Simulation summary

monoclinic Fe₃Co₃PtNi₅ (Pm), uniaxial strain ε = -1.2% along [001] by PBEsol → maximum first-shell bond length around cobalt 2.614 angstrom, average lateral strain 0.424 %
hexagonal ReSeO₆ (P6/mmm), under 3 GPa by SevenNet-l3i5 (machine-learned potential) → volume 13.8 Å³ per atom
4H-silicon carbide, under biaxial strain of -3.6% in the (0001) plane by PBEsol → lowest ω_opt(Γ) (< 0 if imaginary) 186.4 cm⁻¹, ⟨ε∞⟩ 7.126, mean long-wavelength refractive index 2.670, ne − no 0.112; vs observed: SiC (4-layer polytype, P63mc): size of the birefringence = 0.0543 (doped, at 584 nm, interference fringes in a prism); unstrained SiC (4-layer polytype, P63mc): electronic permittivity = 6.56 (in the basal plane, long-wavelength limit of Cauchy fit to measured indices); unstrained SiC (4H, P63mc): refractive index = 2.6 (300 K, approximate, below the gap and above infrared absorption bands)
β-tin (I4₁/amd) by PBEsol → calculated Eg 0.00 eV; vs observed: band gap = 0 eV (a metal, no gap)
ScGaAlN3 (Imm2), +1% biaxial strain in the (001) plane by PBE (remark: without LO-TO splitting) → highest-frequency Γ mode without LO–TO splitting 608 cm⁻¹
monoclinic Pb₃Sn₃S₅Se (Cm), under biaxial strain of -3% in the (001) plane by PBEsol → a 13.37 angstrom, b lattice parameter 4.019 angstrom, lattice constant c 11.80 angstrom, volumetric mass density 6.870 g/cm^3, ε⊥ (normal to the (001) plane) 3.333 %
rhombohedral Mg₂CdZn₅O₈ (R3m), under biaxial strain of +0.75% in the (0001) plane by PBE → volume 12.9 Å³ per atom
cubic copper(I) oxide (Pn-3m) by r2SCAN+rVV10 → Voigt–Reuss–Hill shear modulus 3.64 GPa, Young's modulus (Voigt–Reuss–Hill average) 10.81 GPa, second-order elastic constant C11 137.6 GPa, second-order elastic constant C12 125.5 GPa, second-order elastic constant C44 2.54 GPa; vs observed: shear modulus = 10.3 GPa (Cu2O type, 293 K, Hill average from single-crystal elastic constants, ultrasonic pulse), Young's modulus = 30.12 GPa (cuprite, 293 K), C11 = 126.1 GPa (cuprite, 293 K), C12 = 105 GPa, C44 = 10.9 GPa (cubic)
trigonal HgZn₂SeTe₂ (P3m1), under biaxial strain of +1.5% in the (10-10) plane by PET-OMAD-S (machine-learned potential) → volume 28.7 Å³ per atom
monoclinic HfZrTiN₃ (C2/c) by PBEsol → volume 10.9 Å³ per atom
tetragonal Pb₃Zr₂SnO₉ (P4mm) by PBE (remark: doubtful: it includes the strain energy of another functional's geometry) → formation energy per atom -2.05 eV/atom
α-titanium, uniaxial strain ε = +2.25% along [0001] by GFN1-xTB (tight binding) → lowest ω_opt(Γ) (< 0 if imaginary) 146.7 cm⁻¹
cubic K₂AuGaH₆ (Fm-3m), under 3 GPa by PBEsol → calculated Eg 0.00 eV
trigonal Mo₂S₃Se (P-3m1) by PBE (remark: doubtful: it includes the strain energy of another functional's geometry) → formation energy per atom -0.86 eV/atom
tetragonal LaIrSi₃ (I4mm), under biaxial strain of -0.75% in the (110) plane by r²SCAN → volume 18.0 Å³ per atom; vs observed: unstrained LaIrSi3 (I4mm): volume = 17.99 Å³/atom (diffraction)
Nb4FeS8 (F-43m) by WC (remark: doubtful: it includes the strain energy of another functional's geometry) → formation energy per atom -1.09 eV/atom
orthorhombic Zr₂SiGe (Pmmm) by PBEsol → volume 18.1 Å³ per atom
tetragonal PbCaZr₂O₆ (P4/mmm) by r²SCAN → volumetric mass density 6.167 g/cm^3, avg. NN distance rNN 2.229 angstrom, a 4.135 angstrom, lattice constant c 8.279 angstrom, average distance from the Pb site to its 12 nearest neighbors 2.966 angstrom
HgZn3Te4 (P3m1) by r²SCAN → lowest ω_opt(Γ) (< 0 if imaginary) 23.38 cm⁻¹
Ge4SSe2Te (Pm), +4.5% uniaxial strain along [001] by GW (G0W0 from PBE) → calculated Eg 0.65 eV
RuCoPd2Si8 (P4mm), +1.5% biaxial strain in the (001) plane by WC → DOS near EF (about ±0.4 eV) 0.297 states/eV per atom
MnP-type NiSi (Pnma) by PET-OMAD-S (machine-learned potential) → volume 11.8 Å³ per atom; vs observed: volume = 12.10 Å³/atom (diffraction)
cubic iron (Fm-3m) by WC (remark: doubtful) → DOS near EF (about ±0.2 eV) 1.606 states/eV per atom, average Fermi velocity 3.781 10⁵ m/s
monoclinic Sc₃AlN₄ (C2/m) by PBEsol → formation energy per atom -1.80 eV/atom
hexagonal Ta₂Nb₃N₅ (P-6m2), +1.6% biaxial strain in (0001), no Poisson relaxation by PBEsol → strain energy Es 13.67 meV per atom, half-trace of the in-plane stress tensor (compression negative) 12.62 GPa
rhombohedral ScBi₂FeO₆ (R3), +3% biaxial strain in (0001), no Poisson relaxation by PBEsol → harmonic average of the effective mass of holes over crystal directions 3.020 m_0, largest on-site spin moment 3.939 μB, strain energy Es 21.23 meV per atom, half-trace of the in-plane stress tensor (compression negative) 8.396 GPa
orthorhombic GeSiO₄ (Cmmm), under biaxial strain of +2.4% in the (001) plane by PBEsol → lowest ω_opt(Γ) (< 0 if imaginary) 187.7 cm⁻¹, ⟨ε∞⟩ 3.947
tetragonal FeCoB₂ (I-4m2) by AM05 (remark: doubtful: it includes the strain energy of another functional's geometry) → formation energy per atom -0.44 eV/atom
trigonal GeSi₃ (P3m1), under biaxial strain of +3% in the (0001) plane by GFN1-xTB (tight binding) → lowest ω_opt(Γ) (< 0 if imaginary) 78.53 cm⁻¹
hexagonal CoPd (P-6m2) by MACE-MPA-0 (machine-learned potential) → formation energy per atom 0.10 eV/atom
hexagonal YCo₄Ni (P-6m2) by PBE → DOS near EF (about ±0.2 eV) 1.407 states/eV per atom, spin polarization P close to the Fermi level -75.66 %, largest on-site spin moment 1.517 μB
orthorhombic InGa₂TiSb₄ (Pmm2) by PBEsol → volumetric mass density 5.360 g/cm^3, avg. NN distance rNN 2.686 angstrom, a 4.371 angstrom, b lattice parameter 4.417 angstrom, lattice constant c 12.66 angstrom, average distance from the Ti site to its 4 nearest neighbors 2.696 angstrom